Computed values

According to optB88-vdW, CdTiN$_2$ (space group Pna2$_1$) has a calculated E$_{gap}$ of 2.10 eV.
According to r2SCAN, EuZnCuGa$_2$ (space group I2$_1$2$_1$2$_1$) has a density of states within about 0.4 eV of the Fermi energy of 1.436 states/eV per atom, a spin polarisation in the vicinity of the Fermi level of 71.69 % and a largest on-site spin moment of 6.799 μB.
According to PBEsol, a substitutional Nb impurity at the Ta site (NbTa) (site 2 of 2) in Ta$_3$W$_4$Mo (space group P4/mmm) (substitution level 1/12) has a ΔE$_{sub}$ of 0.13 eV.
At the r2SCAN level, a neutral Te-site vacancy (VTe) (next to 4 Cd) in ordered Mg$_{0.4}$Cd$_{0.4}$Zn$_{0.2}$Te (space group I$\bar{4}$m2) (supercell size: 50 atoms) shows a mean outward relaxation of the nearest neighbours around the defect of -0.439 Å and a maximum atomic displacement in the host lattice of 0.852 Å.
At the HSE06 level, a (010)-oriented surface of Ca$_2$SnSe$_4$ (space group Pbam) (film thickness 11.7 Å) shows a calculated lowest direct bandgap of 1.517 eV.
At the TASK level, the (100) surface of Pb2SeTe (space group I41/amd) (9.4 Å film) shows an EA of 2.90 eV.
At the PBEsol level, a (100)-oriented surface of TaRhCoZn (space group I$\bar{4}$m2) (film thickness 6.0 Å) shows an E$_{surf}$ of 2.66 J/m^2.
At the HSE06 level, a (100)-oriented surface of CoPdNi (space group C2/m) (film thickness 10.6 Å) (remark: doubtful: it includes the strain energy of another functional's geometry) shows an E$_{surf}$ of 1.35 J/m^2.
At the MACE-MPA-0+D3(BJ) (machine-learned potential) level, S substituting for Cl in Ba2H2O2ClI (space group P3m1) (1 in 4) shows a ΔE$_{sub}$ of 2.55 eV.
At the HSE06 level, a (110)-oriented surface of Fe$_3$PtNi$_2$ (space group P4/mmm) (film thickness 7.3 Å) (remark: doubtful) shows a spin polarisation in the vicinity of the Fermi level of -10.86 %.
According to PBEsol+DMFT, Fe3GeTe2 (space group P63/mmc) has a calculated E$_{gap}$ of 0.00 eV.
According to PBEsol, Cu$_4$TiTe$_4$ (space group I$\bar{4}$2m) has an E$_f$ of -0.27 eV per atom.
According to r2SCAN, a (11$\bar{2}$0)-oriented surface of Ru$_2$CoNi$_2$Al$_3$ (space group R3m) (film thickness 8.2 Å) has a density of states within about 0.2 eV of the Fermi energy of 0.521 states/eV per atom, a spin polarisation in the vicinity of the Fermi level of -23.17 % and a largest on-site spin moment of 2.228 μB.
According to r2SCAN, a neutral U vacancy in Ba2UZnO6 (space group Fm-3m) (40-atom cell) (remark: doubtful: the moment doesn't fit the electron count, so bands are partly filled on this k-mesh) has a calculated largest E$_g$ near the Fermi energy of 1.655 eV and a calculated occupied-unoccupied gap of 0.000 eV.
According to LDA, a neutral Ag vacancy in AgSn4 (space group C2/m) (30-atom cell, Sn-rich) has a formation energy of 0.79 eV.
At the HSE06 level, a neutral Co-site vacancy (VCo) in Rh$_7$Co$_2$ (space group P$\bar{3}$1m) (supercell size: 27 atoms) (remark: not the ground state) shows a density of states within about 0.4 eV of the Fermi energy of 0.770 states/eV per atom, a spin polarisation in the vicinity of the Fermi level of -12.09 %, a M$_{tot}$ per cell of 26.55 μB and a largest on-site spin moment of 2.491 μB.
At the PBEsol level, a neutral native Rb interstitial (Rb$_{i}$) in Rb$_3$RhF$_6$ (space group P$\bar{1}$) (supercell size: 30 atoms) shows a calculated largest E$_g$ near the Fermi energy of 0.747 eV and a calculated occupied-unoccupied gap of 0.747 eV.
According to LDA, Sr2IrNiO6 (space group I4/m) has a net magnetization of 0.38 μB per atom.
According to HSEsol, the (010) surface of Cs2In2As2O (space group C2/m) (10.8 Å film) has an EA of 2.73 eV.
According to PET-OMAD-S (machine-learned potential), a (11$\bar{2}$0)-oriented surface of ordered Ga$_{0.75}$Al$_{0.25}$P$_{0.25}$As$_{0.75}$ (space group P3m1) (film thickness 5.9 Å) has an E$_{surf}$ of 0.68 J/m^2.
According to r2SCAN, a (101)-oriented surface of AuAg$_2$S$_2$ (space group I4/mmm) (film thickness 10.8 Å) has a density of states within about 0.2 eV of the Fermi energy of 0.280 states/eV per atom.
Experiment gives Sr2CoGe2O7 (P-421m) an ordered moment of 2.81 μB (for Co, 2.5 K, neutron powder diffraction). At the optPBE-vdW level, Sr$_2$CoGe$_2$O$_7$ (space group P$\bar{4}$2$_1$m) shows a largest on-site spin moment of 2.535 μB.
At the PBEsol level, Ti$_3$Co (space group Imm2) (remark: without LO-TO splitting) shows a highest-frequency Γ mode without LO–TO splitting of 256 cm-1.
According to PBEsol, LaYGa$_2$ (space group I4/mmm) has a volume per atom of 23.7 A^3/atom.